Simulation summary

| Formula | Space group | Case | experiment | Method | Remark | ω_max(Γ) [cm-1] |
|---|---|---|---|---|---|---|
| AlCu₂SiZn₄ | P6̄m2 | - | - | SevenNet-l3i5 (machine-learned potential) | without LO-TO splitting | 321 |
| magnesium orthosilicate | P3̄m1 | [112̄0] axis strained uniaxially by +1.2% | unstrained Mg2SiO4 (spinel, Fd-3m): highest zone-centre phonon 837 cm⁻¹ (powder, micro-Raman) | DFT (PBEsol) | without LO-TO splitting | 955 |
| CdHg₄SeTe₄ | R3m | +2.4% [112̄0]/[0001] shear strain | - | r2SCAN meta-GGA | without LO-TO splitting | 159 |
| S₉Sn₄TeZr | P3m1 | - | - | rVV10 | without LO-TO splitting | 327 |
| barium tungstate | I4₁/amd | - | BaWO4 (scheelite, I41/a): highest zone-centre phonon 926 cm⁻¹ (single crystal, 300 K, Raman scattering) | r2SCAN meta-GGA | without LO-TO splitting | 955 |
| CuRh₂Ti | P4/mmm | - | - | PET-OMat-S (machine-learned potential) | without LO-TO splitting | 233 |
| Hg₂MgTe₃ | I4̄m2 | - | - | SOGGA | without LO-TO splitting | 257 |
| scandium tantalate | I4₁md | fixed IrTaO₄ cell | - | r2SCAN meta-GGA | without LO-TO splitting | 883 |
| BaSrGe4P4 | P2/m | - | - | r2SCAN+rVV10 | without LO-TO splitting | 310 |
| Lu₃MgO | Pm3̄m | - | - | DFT (PBEsol) | without LO-TO splitting | 379 |
| BaN₂Ta | R3̄m | - | - | HISS | without LO-TO splitting | 581 |
| CaSnZn | P6₃mc | at 1.5 GPa | - | HSE06 hybrid DFT | without LO-TO splitting | 232 |
| Al8P5Sb3 | Pm | +2.25% biaxial strain in the (010) plane, other dimensions held | - | MACE-MPA-0+D3(BJ) (machine-learned potential) | without LO-TO splitting | 397 |
| O₈SSeTe₂ | Cm | under biaxial strain of +1% in the (010) plane | - | DFT (PBEsol) | without LO-TO splitting | 940 |
| N₂NbY | P6₃/mmc | under biaxial strain of +4.5% in the (0001) plane | - | r2SCAN meta-GGA | without LO-TO splitting | 641 |
| Ta3NbW2Cu2 | Pmm2 | - | - | DFT (PBEsol) | without LO-TO splitting | 227 |
| HgAlSI | P3m1 | - | - | vdW-DF3-opt2 | without LO-TO splitting | 437 |
| Sc2Ga3N5 | Imm2 | - | - | r2SCAN meta-GGA | without LO-TO splitting | 686 |
| Hg₃SSe₂ | P3m1 | - | - | DFT (PBEsol) | without LO-TO splitting | 264 |
| BaCaMgTe₃ | Cmcm | under biaxial strain of +1.5% in the (100) plane | - | DFT (PBEsol) | without LO-TO splitting | 275 |
| C₃N₂Nb₆ | C2/m | - | - | PET-OMAD-S (machine-learned potential) | without LO-TO splitting | 679 |
| HgMn₃S₃Te | Pmm2 | - | - | DFT (PBEsol) | not the ground state; without LO-TO splitting | 306 |
| PSe₄Y | P1̄ | - | - | HSE06+D3 | without LO-TO splitting | 487 |
| BaCu2GeSe4 | I222 | -0.75% biaxial strain in the (001) plane | - | r2SCAN meta-GGA | without LO-TO splitting | 280 |
| BBr₂MgNaO₃Zn | R3 | - | - | PBE0 | without LO-TO splitting | 1299 |
| Ge₂N₈SiSn₃ | R3m | - | - | r2SCAN meta-GGA | without LO-TO splitting | 803 |
| MoNbPt₄ | Pmmm | - | - | PET-MAD-S 1.6 (machine-learned potential) | without LO-TO splitting | 208 |
| MgSbSr | I4/mmm | at 8 GPa | - | r2SCAN meta-GGA | without LO-TO splitting | 273 |
| A7 antimony | - | +3% biaxial (101̄0) strain at constant perpendicular cell length | unstrained Sb (A7 (Sb-I), R-3m): highest zone-centre phonon 149.8 cm⁻¹ (300 K, Raman spectroscopy) | HSE06 hybrid DFT | without LO-TO splitting | 166 |
| NiAs-type niobium monosulfide | P6₃/mmc | under biaxial strain of +3% in the (101̄0) plane | - | HSE06 hybrid DFT | without LO-TO splitting | 361 |
| MnZn2CoSe4 | P-42m | - | - | MACE-MPA-0 (machine-learned potential) | doubtful: it relaxed to a cell whose proportions differ from the given one's by over 8%; without LO-TO splitting | 200 |
| Cu₃SbTe₄ | I4̄2m | - | - | r2SCAN meta-GGA | without LO-TO splitting | 173 |